Computed values

Compound & Symmetry & Case & Functional & Volume [Å³ per atom] & lab value \\
\hline
CuTa$_3$S$_6$ & P6$_3$22 & - & r²SCAN & 18 & - \\
GdCu$_2$In & Fm$\bar{3}$m & - & GGA-PBE & 19 & volume = 18.31 Å³/atom (diffraction) \\
KRh$_2$P$_2$ & I4/mmm & - & HSEsol & 19 & volume = 19.59 Å³/atom (diffraction) \\
Li$_2$PtO$_3$ & C2/m & spin-paired calculation & r²SCAN & 9 & - \\
Li2CrO3 & P-1 & - & r2SCAN+U & 10 & - \\
Rb$_4$MnF$_6$ & I4/mmm & - & r2SCAN+U & 20 & - \\
Mg$_2$Ta$_2$Ir$_3$Pt & P4$_2$/mcm & - & GGA-PBE & 16 & - \\
AgSbSe$_2$F$_6$ & C2/c & - & r²SCAN & 18 & volume = 18.30 Å³/atom (173 K, diffraction) \\